DFT results

(100) C2NbTa surface (C2/m, #12), 11.1 Å thick layer
functional: DFT (PBE)
work function: 3.97 eV

Si3C (P3m1)
functional: DFT (PBE)
volume: 14.9 Å³/atom

Ge3N8Sn3 (R-3m, #166)
functional: PET-OMAD-S (machine-learned potential)
shear modulus (Hill average): 120.9 GPa
Young's modulus (Hill average): 302.1 GPa
elastic constant C11: 393.0 GPa
elastic constant C12: 113.6 GPa
elastic constant C13: 91.48 GPa
elastic constant C33: 429.4 GPa

ClGePSn (Pmn21, #31)
functional: rev-vdW-DF2
mean electron mass: 0.45 m_e

Ga2SeTe (P-3m1, #164)
functional: PBE+D3(BJ)
calculated smallest direct gap: 0.387 eV
experiment: GaTe0.5Se0.5 (alloy, monoclinic, C2/m): band gap 1.8 eV (nanostructure, photoluminescence)

(001) Hf2N5Ti3 surface (Immm, #71), 15.3 Å thick layer
functional: PET-OMAD-S (machine-learned potential)
surface energy: 2.81 J/m2

(010) AsOTa surface (P21/c, #14), 5.6 Å thick layer
functional: DFT (PBEsol)
electron affinity: 4.61 eV

LaYO2I2 (Imma), sheet, 1 layer
functional: optB88-vdW
ionization energy: 6.37 eV

Ge4SeSnTe4 (Cm, #8), Sb_Te (site 1 of 4), on 1 of 12 sublattice sites
functional: DFT (PBEsol)
lattice constant a: 7.125 Å
lattice constant b: 4.165 Å
lattice constant c: 17.48 Å
mean distance from the doped site to its 6 nearest neighbours: 2.865 Å
change in volume per atom: -1.465 %

Sc2YInO6 (R3), neutral In interstitial, 40-atom cell, from the pure elements
functional: DFT (LDA)
remark: doubtful: it includes the strain energy of another functional's geometry
defect formation energy: 5.44 eV

AuCuSnBi (P3m1), (11-20) surface, 8.9 Å film
functional: DFT (PBE)
mean distance to the nearest neighbour: 2.698 Å
distance between the film's outermost nuclei: 6.846 Å
shortest distance between two atoms: 2.650 Å

CdMoO6Te (P-421m, #113), 2D form, 2 ML
functional: WC
calculated band gap: 2.81 eV
experiment: bulk CdMoO6Te (tetragonal, P-421m): band gap 3.59 eV